First-principles data

According to PBE force theorem, MnCo$_2$Zn$_2$ (space group P4$_1$2$_1$2, No. 92) (transition: Curie) has a Curie–Weiss temperature from the magnetic force theorem of 597 K, a spin-wave bandwidth (magnetic force theorem) of 707 meV and a force-theorem spin wave stiffness coefficient of 165 meV Å². According to r²SCAN+U, B-tantalum(V) oxide (space group C2/c, No. 15) (NM calculation) has a theoretical smallest valence-to-conduction band separation at the same k-point of 3.85 eV. In experiments on Ta2O5 (Amm2), the band gap is 4.0 eV (powder, diffuse reflectance). According to the Hubbard-I limit (on PBEsol, with multiplets scaled to measurement), Sm$_4$N (space group Pm-3m, No. 221) has an energy of the unoccupied 4f level above the Fermi level of 1.00 eV and a Ln valence from DFT+Hubbard-I of 3. According to DFT-r2SCAN, NaBe$_2$AlO$_4$ (space group P-3m1, No. 164) has a theoretical density of 3.36 g/cm³, a ΔE vs. competing phases of 67 meV per atom and a cohesive energy of 5.78 eV atom⁻¹.